Computed values

Q: What does DFT (LDA) give for cubic trivanadium silicide?
A: The cell volume per atom is 12 Å^3/atom.
In the lab, it shows a volume of 13.24 Å³/atom (diffraction).

Q: What does DFT (PBEsol) give for monoclinic BeZnSiGeAs4 [C2, No. 5]?
A: The cell volume per atom is 21 Å^3/atom.

Q: What does DFT (PBEsol) give for orthorhombic CsRbPdSe2 [Imm2, No. 44]?
A: The cell volume per atom is 30 Å^3/atom.

Q: What does PET-OMat-S (machine-learned potential) give for orthorhombic Zr10Ga2CdIn3 [Fmm2, No. 42]?
A: The cell volume per atom is 22 Å^3/atom.

Q: What does DFT (PBEsol) give for tetragonal Ti4MnCo5 [P4/mmm, No. 123]?
A: The cell volume per atom is 12 Å^3/atom.

Task: estimate the r²SCAN+D3(BJ) result for monoclinic Zr2Ti2Se5S3 [Cm, No. 8].
Answer: cell volume per atom 23 Å^3/atom

Q: What does PET-OMat-S (machine-learned potential) give for rhombohedral TlAgMnSnBr6 [R3, No. 146]?
A: The cell volume per atom is 32 Å^3/atom.

Q: What does DFT (PBEsol) give for M-gadolinium niobate?
A: The cell volume per atom is 12 Å^3/atom.

Q: What does DFT (r2SCAN) give for Y2CoNi3Ge4 [P-4m2]?
A: The cell volume per atom is 16 Å^3/atom.

Task: estimate the DFT (PBEsol) result for tetragonal Mg3Y2 [P4/mmm, No. 123].
Answer: cell volume per atom 26 Å^3/atom

Q: What does DFT (r2SCAN) give for monoclinic Ni2CuAg5Al2 [Pm, No. 6]?
A: The cell volume per atom is 15 Å^3/atom.

Q: What does DFT (r2SCAN) give for orthorhombic VCr2Pd [Ama2, No. 40] (remark: doubtful: the cells may be in different spin or electronic states, so their differences needn't come from the stated change)?
A: The cell volume per atom is 13 Å^3/atom.

Task: estimate the DFT (PBEsol) result for tetragonal BaScSi [P4/nmm, No. 129].
Answer: cell volume per atom 28 Å^3/atom

Task: estimate the rMS-RPBEl result for rhombohedral strontium uranate.
Answer: cell volume per atom 14 Å^3/atom

Task: estimate the SevenNet-0 (machine-learned potential) result for monoclinic MoPt2 [C2/m, No. 12].
Answer: cell volume per atom 15 Å^3/atom
As measured, MoPt2 (Immm) has a volume of 15.06 Å³/atom (diffraction).

Task: estimate the hybrid DFT (HSE06) result for monoclinic Na2Li2MgZnTe4 [Cm, No. 8].
Answer: cell volume per atom 27 Å^3/atom

Q: What does hybrid DFT (HSE06) give for tetragonal AlW4 [I4/m, No. 87]?
A: The cell volume per atom is 16 Å^3/atom.

Task: estimate the rVV10 result for Mg2VI6 [P-31m].
Answer: cell volume per atom 34 Å^3/atom

Q: What does SevenNet-l3i5 (machine-learned potential) give for spodumene (LiAlSi2O6)?
A: The cell volume per atom is 10 Å^3/atom.
In the lab, LiAlSi2O6 (C2/c) shows a volume of 9.71 Å³/atom (54 K, diffraction).

Task: estimate the DFT (r2SCAN) result for tetragonal LaPd5Al2 [I4/mmm, No. 139].
Answer: cell volume per atom 17 Å^3/atom

Q: What does DFT (PBEsol) give for Pb2CdS2Se [P1] (remark: doubtful: it relaxed to a cell whose proportions differ from the given one's by over 8%)?
A: The cell volume per atom is 26 Å^3/atom.

Q: What does SevenNet-0+D3(BJ) (machine-learned potential) give for monoclinic In6TeSeF14 [Cm, No. 8]?
A: The cell volume per atom is 22 Å^3/atom.

Task: estimate the r²SCAN+rVV10 result for hexagonal Hf3Ti3CoSb2 [P-62m, No. 189].
Answer: cell volume per atom 19 Å^3/atom

Q: What does DFT (PBEsol) give for tetragonal CoPd2Al3 [P4/mmm, No. 123]?
A: The cell volume per atom is 13 Å^3/atom.